We ran MACE-MPA-0+D3(BJ) (machine-learned potential) on CsLiTeBr4Cl2 (C2) and found that its volume is 36.0 Å³ per atom.

We ran MEAM (force field) on C (C2/m) (-0.5% uniaxial strain along [100]) (remark: doubtful: it relaxed to a cell whose proportions differ from the given one's by over 8%) and found that its volume is 6.0 Å³ per atom. In the lab, unstrained C (Fd-3m) shows a volume of 5.67 Å³/atom (293 K, diffraction).

When MgCdSn4O6 (Pm) is calculated with r2SCAN+D3(BJ), the volume is 17.3 Å³ per atom.

When orthorhombic PbNb$_6$S$_{16}$ (No. 38) (external pressure of 4 GPa) is calculated with HSE06 hybrid DFT, the volume is 21.2 Å³ per atom.